orthorhombic Sc₇Pd₂Te₂ (space group Imm2); DFT (PBEsol); calculated band-gap energy: 0.00 eV
W2Pt2AlCu (space group P21/m), -3% biaxial strain in the (001) plane, other dimensions held; r2SCAN meta-GGA; average distance from each atom to its closest neighbor: 2.581 angstrom; minimum distance from W to its nearest neighbors: 2.644 angstrom; distance from W to its farthest first-shell neighbor: 2.933 angstrom
MnHg3Se4 (space group P-43m), +1% biaxial strain in the (111) plane, other dimensions held; AM05+SOC; N(E) within ~0.2 eV of E_F: 0.051 states/eV per atom; maximum site-projected spin moment: 4.150 Bohr magnetons; maximum absolute site-resolved orbital moment m_orb: 0.013 Bohr magnetons
Zr2SnTiTe8 (space group C2/m), -1.5% biaxial strain in the (001) plane; r2SCAN+D3(BJ); average volume per atom: 31.1 Å3/atom
monoclinic Y₂Si₂O₇ (space group P2₁/m), (010) biaxial strain, ε_∥ = +1%, ε_⊥ = 0; MACE-MPA-0 (machine-learned potential); strain energy per atom: 1.873 meV atom⁻¹; average in-plane stress (tensile positive): 2.234 GPa
monoclinic C₆H₆O₄ (space group P2₁); rVV10; ΔH_f: -0.52 eV atom⁻¹
rhombohedral Cr₅Al₂CN₂ (space group R3̄m), ferromagnetically ordered; DFT (PBEsol); net spin moment: 0.52 μB/atom
rhombohedral In₄Al₃NAs₆ (space group R3m), (0001) biaxial strain, ε_∥ = +4.5%, ε_⊥ = 0; r2SCAN meta-GGA; strain energy per atom: 45.02 meV atom⁻¹; average in-plane stress (tensile positive): 6.080 GPa
monoclinic NbVMo₄ (space group P2₁/m), biaxial ε_∥ = +1.2%, (001) plane; r2SCAN meta-GGA; cell parameter a: 2.766 angstrom; b: 4.491 angstrom; c lattice constant: 15.23 angstrom; volumetric mass density: 9.266 g/cm^3; average distance from each atom to its closest neighbor: 2.662 angstrom; minimum distance from Nb to its nearest neighbors: 2.750 angstrom
hexagonal ScTaPt₄Ga₂ (space group P6̄m2), P = 3 GPa; optB88-vdW; N(E) within ~0.2 eV of E_F: 0.455 states/eV per atom
trigonal CoRhAl (space group P3m1); r2SCAN meta-GGA (remark: doubtful); C44: 84.82 GPa; Poisson's ratio (Hill): 0.260; longitudinal wave speed c_L in a polycrystal: 5.961 km s⁻¹; aggregate shear-wave velocity V_S: 3.396 km s⁻¹; elastic Debye temperature θ_D: 474.6 K
triclinic C₅₁H₃₃Cl₃O₄S₄ (space group P1); evGW0@r2SCAN; calculated minimum vertical band gap: 5.105 eV
hexagonal Y₂Ru₆Al₃B (space group P6̄m2); HSE06 hybrid DFT (remark: doubtful: it relaxed to a cell whose proportions differ from the given one's by over 8%); average volume per atom: 15.8 Å3/atom
tetragonal ReFe₄Co₄Ni (space group P4mm); SevenNet-l3i5 (machine-learned potential) (remark: doubtful: it relaxed to a cell whose proportions differ from the given one's by over 8%); ΔH_f: -0.01 eV atom⁻¹
tetragonal WFe₂AuN (space group P4/mmm); PET-OMat-S (machine-learned potential) (remark: not the ground state); C44: 60.77 GPa; Poisson's ratio (Hill): 0.311; longitudinal wave speed c_L in a polycrystal: 4.542 km s⁻¹; aggregate shear-wave velocity V_S: 2.378 km s⁻¹; elastic Debye temperature θ_D: 340.1 K
GeSc2S4 (space group Cccm); r2SCAN meta-GGA; ΔH_f: -1.52 eV atom⁻¹
hexagonal Mn₄HgGaC₂ (space group P6̄m2), NSP calculation; WC; N(E) within ~0.2 eV of E_F: 1.400 states/eV per atom
monoclinic Cu₂MnSiS₃Se (space group Cm), P = 2.5 GPa; optPBE-vdW; net spin moment: 0.62 μB/atom
trigonal MgZn₅S₄Se₂ (space group P3m1), P = 2 GPa; HSE06 hybrid DFT; calculated band-gap energy: 2.82 eV
orthorhombic Ta₂TiVO₈ (space group Cmmm); HSE06 hybrid DFT; maximum site-projected spin moment: 2.313 Bohr magnetons
monoclinic Zr₄HfVN₆ (space group C2/m); vdW-DF-C09 (remark: doubtful: it includes the strain energy of another functional's geometry); ΔH_f: -1.76 eV atom⁻¹
orthorhombic C₆H₆O₇ (space group P2₁2₁2₁), P = 2 GPa; r2SCAN+D3(BJ); hole effective mass (harmonic mean over directions): 8.062 mₑ
TiO₂(B), uniaxially strained by +1% along [100], zero transverse strain; MS0; calculated minimum vertical band gap: 3.482 eV; vs measured: unstrained TiO2 (anatase, I41/amd): smallest direct gap 3.5 eV
tetragonal NbMoO₅ (space group P4/nmm); mBEEF; ΔH_f: -2.51 eV atom⁻¹
orthorhombic ZrSe₃ (space group Cmcm), P = 1 GPa; HSE06+D3(BJ); calculated band-gap energy: 0.89 eV; vs measured: ZrSe3 (ZrSe3 type, P21/m) at ambient pressure: optical gap 1.25 eV
tetragonal Au₅GaP (space group P4/mmm); AM05; average volume per atom: 17.5 Å3/atom
4H-SnS2 (space group P63mc), +2% uniaxial strain along [11-20], other dimensions held; HSE06+D3; calculated band-gap energy: 2.19 eV; vs measured: unstrained SnS2 (4-layer polytype, P63mc): band gap 2.22 eV (optical absorption)
orthorhombic Zr₂BAs (space group Cmcm); PET-OMat-S (machine-learned potential); G_Hill: 57.57 GPa; Hill-averaged Young's modulus: 148.2 GPa; Poisson's ratio (Hill): 0.288; longitudinal wave speed c_L in a polycrystal: 5.422 km s⁻¹; aggregate shear-wave velocity V_S: 2.961 km s⁻¹; elastic Debye temperature θ_D: 382.7 K
trigonal MgLaNi₂Sn₂ (space group P3̄m1); r2SCAN meta-GGA; average volume per atom: 20.6 Å3/atom
monoclinic AuTlI₄ (space group C2/m), P = 1 GPa; HSE06 hybrid DFT; photon energy at which the absorption coefficient reaches 10 μm⁻¹: 1.745 eV; R at 589 nm: 32.62 %; refractive index at 589 nm: 2.858; extinction coefficient k at 589 nm: 1.442; refractive index at 193 nm: 1.689; extinction coefficient k at 193 nm: 1.724
alpha-SnSe (space group Pnma), shear strain of +6.75% between the [100] and [001] directions; r2SCAN+rVV10; hole effective mass (harmonic mean over directions): 0.307 mₑ; strain energy per atom: 7.456 meV atom⁻¹; shear stress: 1.271 GPa; vs measured: unstrained SnSe (orthorhombic, distorted NaCl, Pnma): hole mass 0.15 m_e
tetragonal MgCo₄Zn₃ (space group P4/mmm); MACE-MPA-0 (machine-learned potential) (remark: doubtful: it relaxed to a cell whose proportions differ from the given one's by over 8%); C44: 84.53 GPa; Poisson's ratio (Hill): 0.350